Simulation summary

PBE+D3 gives NaBiS2 (No. 166) (P = 4.5 GPa) an atomic volume of 22.0 Å3/atom.
As measured, TiS2 (P-3m1) has a volume of 19.14 Å³/atom (diffraction). optB88-vdW gives TiS2 (No. 164) an atomic volume of 19.3 Å3/atom.